Task: estimate the AM05 result for Pt₃ZrSr₂Sb₄ (P4̄m2).
Answer: volume per atom 23.8 Å³/atom

Q: What does HSE give for Ni5B2 (Cmmm) (no spin)?
A: The volume per atom is 9.0 Å³/atom.

Q: What does HISS give for AlNiPdHf (F4̄3m)?
A: The volume per atom is 15.1 Å³/atom.

Task: estimate the r²SCAN result for Zn₃Li₄ (I4/mmm).
Answer: volume per atom 15.3 Å³/atom

Task: estimate the GGA-PBEsol result for InCu₆O₈ (Fm3̄m).
Answer: volume per atom 12.7 Å³/atom

Task: estimate the GGA-PBEsol result for Pt₂BaSi (Pmmn).
Answer: volume per atom 22.4 Å³/atom

Task: estimate the LDA result for PdTeI2 (P21/m) (remark: doubtful: this method may have relaxed the cell to another structure than the given one).
Answer: volume per atom 28.8 Å³/atom

Q: What does GGA-PBEsol give for calcium bismuth tantalate (I4/mmm)?
A: The volume per atom is 13.2 Å³/atom.
Measurements on CaBi2Ta2O9 (Cmc21) find a volume of 13.21 Å³/atom (diffraction).